Calculated properties

## CuC2N2S2 (P-1)
PBE+D3(BJ) results
remark: not the ground state
maximum atom-resolved spin moment: 0.441 μ_B
measured: ordered moment = 0.3 μB (for Cu, at 1.4 K, by neutron diffraction, on a powder)

## Cu2GaAlS4 (I-4), neutral Cu vacancy (site 1 of 2), under +2.25% of biaxial strain in the (001) plane, 32-atom cell
PBE+D3(BJ) results
maximum atom-resolved spin moment: 0.084 μ_B

## tetragonal Al16As4PN11 (I-42m, tetragonal)
PBE results
remark: doubtful: the moment doesn't fit the electron count, so bands are partly filled on this k-mesh
maximum atom-resolved spin moment: 0.029 μ_B

## InGaSe2, Pb replacing In in a sheet, 1 in 9
r2SCAN results
maximum atom-resolved spin moment: 0.169 μ_B

## monoclinic La2FeO2S2 (C2/m, monoclinic), (010) facet, 3.9 Å film
PBEsol results
maximum atom-resolved spin moment: 3.173 μ_B

## Ge4Si (C2/m), neutral Ge vacancy (site 4 of 4), 30-atom cell
PBE results
maximum atom-resolved spin moment: 0.000 μ_B

## MnZnTe2 (R3m)
LDA results
remark: not the ground state; doubtful: the moment doesn't fit the electron count, so bands are partly filled on this k-mesh
maximum atom-resolved spin moment: 4.567 μ_B

## tetragonal ZnFe2O4 (I4_1/amd, tetragonal)
optB88-vdW results
maximum atom-resolved spin moment: 3.730 μ_B
measured: ZnFe2O4 (spinel, Fd-3m): ordered moment = 4 μB (for Fe, extrapolated to 0 K)

## Li2FeTe2 (P-4m2)
PBE results
remark: not the ground state
maximum atom-resolved spin moment: 3.177 μ_B

## rhombohedral BiFeO3 (R3c, rhombohedral)
PBE results
maximum atom-resolved spin moment: 3.523 μ_B
measured: ordered moment = 3.9 μB (for Fe, give or take 0.2, including the spin that spreads onto neighbouring oxygen, at 5 K, by inelastic neutron scattering, on a single crystal)

## trigonal MgMnMo2N4 (P-3m1, trigonal), (11-20) facet, 7.1 Å film
HSE03 results
maximum atom-resolved spin moment: 3.303 μ_B

## beta-CsCrCl3
PBEsol results
remark: not the ground state
maximum atom-resolved spin moment: 3.319 μ_B
measured: CsCrCl3 (phase not stated): ordered moment = 3.2 μB (for Cr, neutron diffraction)

## rhombohedral MnSnO3 (R32, rhombohedral)
PW91 results
remark: not the ground state
maximum atom-resolved spin moment: 4.321 μ_B

## trigonal Al2PAs (P3m1, trigonal), neutral As vacancy, under +1.2% of biaxial strain in the (0001) plane, 36-atom cell
HSE06 results
maximum atom-resolved spin moment: 0.118 μ_B

## rhombohedral CrSiTe3 (R-3, rhombohedral), free-standing 2D crystal, 2 layers
r2SCAN results
maximum atom-resolved spin moment: 3.001 μ_B

## delafossite AgCrO2 (R-3m, rhombohedral)
optB88-vdW results
remark: not the ground state
maximum atom-resolved spin moment: 2.801 μ_B

## α-TiCl3
HSE03 results
maximum atom-resolved spin moment: 0.812 μ_B

## trigonal TiSiCSn (P3m1, trigonal)
HSE06 results
maximum atom-resolved spin moment: 1.424 μ_B

## L12 Pt3Mn, (111) facet, 4.5 Å film
PBE results
maximum atom-resolved spin moment: 4.036 μ_B

## TiSiO4 (Cmmm), neutral Ti vacancy, 24-atom cell
mBJ results
maximum atom-resolved spin moment: 0.711 μ_B

## trigonal InAlN2 (P3m1, trigonal), neutral Al vacancy, under +1.6% of biaxial strain in the (0001) plane (on the ordered crystal's own axes), 36-atom cell
PBEsol results
remark: doubtful
maximum atom-resolved spin moment: 0.441 μ_B

## MnMoO4 (P2/c), (001) surface, 9.5 Å film
LDA results
remark: not the ground state
maximum atom-resolved spin moment: 2.796 μ_B

## trigonal Sr2MnSnO6 (P-3m1, trigonal)
HSE06 results
maximum atom-resolved spin moment: 3.023 μ_B

## ilmenite-type MnGeO3
LDA results
maximum atom-resolved spin moment: 4.240 μ_B
measured: ordered moment = 4.6 μB (for Mn, 4.2 K, time-of-flight neutron powder diffraction)

## InS, P replacing S in a sheet, 5.56% P
PBEsol results
maximum atom-resolved spin moment: 0.179 μ_B

## ZnO, (110)-oriented slab, about 10 Å thick, with Ni for the outermost Zn
PBE+U results
maximum atom-resolved spin moment: 1.768 μ_B

## tetragonal CoRu (P4/mmm, tetragonal)
PBEsol results
remark: doubtful
maximum atom-resolved spin moment: 0.372 μ_B

## Al3AsSb2 (Cm), neutral Al-on-Sb antisite, under -1% of biaxial strain in the (001) plane, 30-atom cell
HSE06 results
maximum atom-resolved spin moment: 0.025 μ_B

## cubic Mg2CoO4 (Fd-3m, cubic)
PBE results
maximum atom-resolved spin moment: 3.039 μ_B

## rhombohedral Sr2ScRuO6 (R-3, rhombohedral)
PW91 results
maximum atom-resolved spin moment: 1.730 μ_B
measured: Sr2ScRuO6 (P21/c): ordered moment = 1.97 μB (for Ru, 3 K, neutron powder diffraction)

## rhombohedral BaSrLaRuO6 (R3, rhombohedral)
PBEsol results
maximum atom-resolved spin moment: 1.955 μ_B
E_mix (ref. Ba2LaRuO6 and Sr2LaRuO6, both R-3): 8.559 meV per atom

## α-MoCl3, free-standing 2D crystal, 2 layers
rev-vdW-DF2 results
maximum atom-resolved spin moment: 0.796 μ_B